At the DFT-HSE06 level, the (100) surface of Ag$_{7}$Cu$_{2}$ (C2/m) (13.0 Å film) shows an electronic DOS in a window of about ±0.2 eV centered on the Fermi energy of 0.263 states/eV per atom. According to DFT-r2SCAN, Zr substituting for Ag in chalcopyrite AgInS2 (I-42d) (1 in 10) has a unit-cell edge length a of 5.898 Å, a unit cell dimension c of 11.50 Å, an average nearest-neighbor distance at the 4-coordinate dopant site of 2.533 Å and a per-atom volume change ΔV/V$_{0}$ of 1.553 %. At the DFT-r2SCAN level, a neutral N vacancy (next to 1 Al and 3 In) in In4GaAlN6 (P3) (36-atom cell) shows an average outward breathing displacement of the defect's nearest neighbours of -0.035 Å and a largest host-atom relaxation distance of 0.261 Å. Experimentally, bulk SiP2 (Pnma) has an optical gap of 2.06 eV (5.5 K, A-exciton photoluminescence). At the HSE06+D3(BJ) level, a two-dimensional (2D) nanosheet of orthorhombic silicon diphosphide (Pnma) (2 layers) shows a calculated energy band gap of 2.05 eV.